Calculated properties

Within PET-OMAD-S (machine-learned potential), orthorhombic MoAl (Cmmm, no. 65) (remark: without LO-TO splitting) is found to have a highest optical phonon frequency at Γ of 363 cm⁻¹.
Within PBEsol, rhombohedral Sb (R-3m) (+0.75% biaxial strain in the (0001) plane) (remark: without LO-TO splitting) is found to have a highest optical phonon frequency at Γ of 135 cm⁻¹. In experiments on Sb (R-3m), the highest zone-centre phonon is 150 cm⁻¹ (at room temperature, by Raman spectroscopy, on crystalline antimony of 99.999% purity).
Sr2ZrMnO6 (P4/mmm) was studied in CHGNet 0.3.0 (machine-learned potential) (remark: without LO-TO splitting), where its highest optical phonon frequency at Γ equals 620 cm⁻¹.
Within PBEsol, InN (F-43m) (-2% biaxial strain in the (001) plane) (remark: without LO-TO splitting) is found to have a highest optical phonon frequency at Γ of 481 cm⁻¹. When InN (F-43m) is measured, the highest zone-centre phonon is 457 cm⁻¹ (film, Raman scattering).
Within GFN1-xTB (tight binding), trigonal Ge₅Si (P3m1, no. 156) (+2% biaxial strain parallel to (0001), zero out-of-plane strain) (remark: without LO-TO splitting) is found to have a highest optical phonon frequency at Γ of 291 cm⁻¹.
Within PW91, rutile MnF2 (P42/mnm) (+2.4% biaxial strain in the (001) plane) (remark: not the ground state; without LO-TO splitting) is found to have a highest optical phonon frequency at Γ of 437 cm⁻¹. Measurements on unstrained MnF2 (rutile, antiferromagnetic, P42/mnm) find a highest zone-centre phonon of 480.5 cm⁻¹ (5 K, Raman scattering).
tetragonal SiNbN₂ (I4₁/amd, no. 141) was studied in PET-OMAD-S (machine-learned potential) (remark: without LO-TO splitting), where its highest optical phonon frequency at Γ equals 695 cm⁻¹.
Within MACE-MPA-0 (machine-learned potential), tetragonal HfAg (P4/nmm, no. 129) (remark: without LO-TO splitting) is found to have a highest optical phonon frequency at Γ of 151 cm⁻¹.
trigonal ordered CdS₀.₅Se₀.₅ (P3m1, no. 156) was studied in PBE (remark: without LO-TO splitting), where its highest optical phonon frequency at Γ equals 248 cm⁻¹.
Lu (P63/mmc) was studied in PBEsol (remark: without LO-TO splitting), where its highest optical phonon frequency at Γ equals 128 cm⁻¹.
Within LDA, hexagonal ordered InSe₀.₅S₀.₅ (P6̄m2, no. 187) (remark: without LO-TO splitting) is found to have a highest optical phonon frequency at Γ of 282 cm⁻¹.
Within PET-OMat-S+D3(BJ) (machine-learned potential), rhombohedral In₂S₃ (R3̄m, no. 166) (under biaxial strain of -0.75% in the (0001) plane) (remark: without LO-TO splitting) is found to have a highest optical phonon frequency at Γ of 298 cm⁻¹. Experimentally, unstrained In2S3 (beta, I41/amd) has a highest zone-centre phonon of 368 cm⁻¹ (300 K, Raman).
Within PET-OMAD-S (machine-learned potential), monoclinic ordered Cs₀.₅K₀.₅GeBr₃ (Pm, no. 6) (remark: without LO-TO splitting) is found to have a highest optical phonon frequency at Γ of 215 cm⁻¹.
Within PET-OMat-S (machine-learned potential), tetragonal CuPbP₂ (I4̄2d, no. 122) (remark: without LO-TO splitting) is found to have a highest optical phonon frequency at Γ of 317 cm⁻¹.
CuPt-ordered Ga₀.₅Al₀.₅As (R3m, no. 160) (+3.6% uniaxial deformation along [0001], cell otherwise fixed) was studied in PET-OMAD-S (machine-learned potential) (remark: without LO-TO splitting), where its highest optical phonon frequency at Γ equals 336 cm⁻¹.
Within PBEsol, NaCl-type SrS (remark: without LO-TO splitting) is found to have a highest optical phonon frequency at Γ of 181 cm⁻¹. Experiment gives it a zone-centre TO phonon of 185 cm⁻¹.
Within PET-OMat-S (machine-learned potential), a 2D sheet of PtAsF (uniaxial strain of +3% in the sheet plane, transverse to the shortest primitive vector) (remark: without LO-TO splitting) is found to have a highest optical phonon frequency at Γ of 312 cm⁻¹.
monoclinic Mg₂C₂O₃Se₃ (C2, no. 5) was studied in PBE (remark: without LO-TO splitting), where its highest optical phonon frequency at Γ equals 1655 cm⁻¹.
Within PET-OMAD-S+D3(BJ) (machine-learned potential), monoclinic HfCl₄ (P2/c, no. 13) (remark: without LO-TO splitting) is found to have a highest optical phonon frequency at Γ of 388 cm⁻¹.
Within MACE-MPA-0 (machine-learned potential), tetragonal ZrMoN₂ (P4/mmm, no. 123) (remark: without LO-TO splitting) is found to have a highest optical phonon frequency at Γ of 419 cm⁻¹.
MnB2 (P6/mmm) was studied in r2SCAN (remark: not the ground state; doubtful; without LO-TO splitting), where its highest optical phonon frequency at Γ equals 643 cm⁻¹.
tetragonal ordered Sc₀.₅Al₀.₅N (P4/mmm, no. 123) (under biaxial strain of +1.6% in the (110) plane) was studied in MACE-MPA-0 (machine-learned potential) (remark: without LO-TO splitting), where its highest optical phonon frequency at Γ equals 522 cm⁻¹.
Within PBE, ZnHgSeTe (P3m1) (remark: without LO-TO splitting) is found to have a highest optical phonon frequency at Γ of 193 cm⁻¹.
trigonal ordered Ga₀.₅Al₀.₅Sb (P3m1, no. 156) (under biaxial strain of +2% in the (112̄0) plane) was studied in vdW-DF (remark: without LO-TO splitting), where its highest optical phonon frequency at Γ equals 286 cm⁻¹.